{"compound": "ScPb2TaO6", "space_group": "Amm2", "method": "DFT (r2SCAN)", "remark": "without LO-TO splitting", "highest optical phonon frequency at Γ [cm⁻¹]": 750, "measured": "ScPb2TaO6 (Fm-3m): highest zone-centre phonon = 830 cm⁻¹ (Raman scattering)"}
{"compound": "Ba3Zn3SbAs2H3", "space_group": "R3", "method": "HSEsol", "remark": "without LO-TO splitting", "highest optical phonon frequency at Γ [cm⁻¹]": 1200}